First-principles data

r2SCAN + spin-orbit coupling run on B2BaLi4N4 [#2] finished: r2SCAN gap with SOC = 3.63 eV
r2SCAN + spin-orbit coupling run on FO2Ta [#9] finished: r2SCAN gap with SOC = 3.13 eV [measured: FO2Ta (perovskite-type with empty A site, Pm-3m): band gap = 4.1 eV (powder, diffuse reflectance)]
r2SCAN + spin-orbit coupling run on GeAs2O4 [P21/c] finished: r2SCAN gap with SOC = 3.27 eV
r2SCAN + spin-orbit coupling run on H6InNO6P2 [#186] finished: r2SCAN gap with SOC = 4.97 eV
r2SCAN + spin-orbit coupling run on InSr2Te5Y [#36] finished: r2SCAN gap with SOC = 1.04 eV
r2SCAN + spin-orbit coupling run on C46H26Cl6 [P-1] finished: r2SCAN gap with SOC = 0.25 eV
r2SCAN + spin-orbit coupling run on BaP2Sn [#122] finished: r2SCAN gap with SOC = 1.10 eV
r2SCAN + spin-orbit coupling run on K6O4Sr [#186] finished: r2SCAN gap with SOC = 2.48 eV